Calculated properties

formula	space group	case	functional	calculated energy band gap [eV]	measured
SrMgInAl2	Imm2	-	DFT-HSE06	0.00	-
CaZrTiPt2	I-4m2	-	DFT-r2SCAN	0.00	-
SrCu2SiS4	I-42m	-	mBJ	1.90	SrCu2SiS4 (P3121): band gap = 3.04 eV (powder, 295 K, diffuse reflectance)
TlYS2	R3m	-	DFT (LDA)	0.91	-
ScInNb2S8	P2	-	DFT-HSE06	0.85	-
WTi2Al	P4_2/mmc	-	DFT-PBEsol	0.00	-
KHf2N3	P-3m1	-	DFT-HSE06	2.81	-
CdI2-type palladium ditelluride	-	-1.5% uniaxial deformation along [0001]	DFT-HSE06	0.00	unstrained PdTe2 (C6, P-3m1): band gap = 0 eV (a metal, no gap)
BaZrO3	I4/mcm	-	DFT-PBEsol	3.26	BaZrO3 (cubic perovskite, Pm-3m): band gap = 4.74 eV (UV-visible transmittance)
magnesium boron nitride (Mg3BN3)	P4/mmm	shear strain of +1.2% between the [110] and [001] directions	PBE0	1.97	-
CsZnBiF6	P312	-0.5% equibiaxial strain in (10-10)	GW (G₀W₀@HSE06)	7.85	-
RbNaPtC2	P3m1	-	r²SCANh	1.28	-